DFT results

Formula	Symmetry	System	lab value	Theory	Remark	Magnetic moment [μB per atom]
PtPdNi2	Pmmm	-	-	DFT (PBE)	-	0.54
Ba3NiTa2O9	P-3m1	-	-	WC	-	0.13
orthorhombic Ca2InVO5 (calcium indium vanadium oxide)	Ima2	-	-	PBE+U	-	0.22
tetragonal Hf2NbTiO8 (hafnium niobium titanium oxide)	P-42m	-	-	DFT (PBEsol)	doubtful: the run may have ended in a false, metastable or unconverged electronic or spin state	0.00
orthorhombic Mo-Co-Ni compound MoCo2Ni	Pmm2	-	-	DFT (PBEsol)	-	0.51
VSiCSn	R3m	-	-	rev-vdW-DF2	-	0.34
α-iron(II) sulphate	Cmcm	+1.2% [100] uniaxial strain	-	HSE03	-	0.67
tetragonal Mn-Co-Ni compound MnCo4Ni3	P-4m2	-	-	DFT (PBEsol)	-	1.43
MnSiO3	R3c	at 2.5 GPa	-	r2SCAN meta-GGA	-	1.00
orthorhombic CdMn2O5 (cadmium manganese oxide)	Cmcm	-	-	PBE+U	-	0.75
TiCo	P4/nmm	-	-	r²SCAN+rVV10	-	0.63
Sr3ZrRuO7	I4mm	-	-	DFT (PBEsol)	-	0.16
CdCl2-type manganous chloride	R-3m	lattice fixed to that of CdCl2	-	rev-vdW-DF2	-	1.67
orthorhombic BiVN2F2	Cmmm	sheared by +2.25% between the [001] and [100] axes	-	DFT-LDA	-	0.16
VTaSe4	P-6m2	-	-	DFT (PBEsol)	-	0.14
TaVSe5	C2/m	-	-	PBE+U	-	0.23
tetragonal Ti-Co-Cu-Ni compound TiCoCuNi	P4mm	-	-	DFT (PBEsol)	-	0.05
NiAs-type chromium(II) telluride	P63/mmc	under biaxial strain of +1.2% in the (11-20) plane	unstrained CrTe (P63/mmc): saturation moment per atom 1.25 μB (0 K)	BLYP	-	1.71
GdCuSn	P63mc	+2% uniaxial strain along [1-100], other dimensions held	-	DFT (PBEsol)	-	2.37
tetragonal Co-Fe-Al compound Co2FeAl	P4/mmm	-	Co2FeAl (Fm-3m): saturation moment per atom 1.24 μB (bulk)	r2SCAN meta-GGA	-	1.29
V4GaTe8	F-43m	-	-	SCAN	-	0.54
tetragonal Sr2TiRuO6 (strontium titanium ruthenium oxide)	P4/mmm	under biaxial strain of +3.6% in the (100) plane	-	r2SCAN meta-GGA	-	0.20
monoclinic NaLiMn2S4 (sodium lithium manganese sulfide)	Pm	-	-	DFT (PBEsol)	-	1.00
cubic monostrontium ruthenate	Pm-3m	lattice fixed to that of SrNbO3	unstrained SrRuO3 (orthorhombic): saturation moment per atom 0.28 μB (low temperature)	DFT-LDA	-	0.29
cubic Zr-Fe compound ZrFe2	Fd-3m	lattice fixed to that of ZrV2	unstrained ZrFe2 (cubic Laves, Fd-3m): saturation moment per atom 1.04 μB (polycrystal, 4.2 K, saturation magnetization)	DFT (PBEsol)	-	1.13
trigonal WVS2Se2	P3m1	under biaxial strain of +1% in the (0001) plane	-	vdW-DF-cx	-	0.13
monoclinic dilithium cuprate	C2/c	-	Li2CuO2 (Immm): saturation moment per atom 0.198 μB (single crystal, in a saturating field, 1.45 K, pulsed-field magnetization to 60 T)	revPBE	-	0.00
trigonal NiAs2O6	P-31m	-	-	WC	-	0.22
trigonal W3VS2Se6	P3m1	-	-	optB88-vdW	-	0.07
CeTi2Ge2Sb	P4mm	-	-	r2SCAN meta-GGA	-	0.47
monoclinic TiHf2VO8 (titanium hafnium vanadium oxide)	P2	-	-	RPBE	-	0.08
monoclinic FeCrAsO5	C2/c	-	-	PBE+U	-	0.00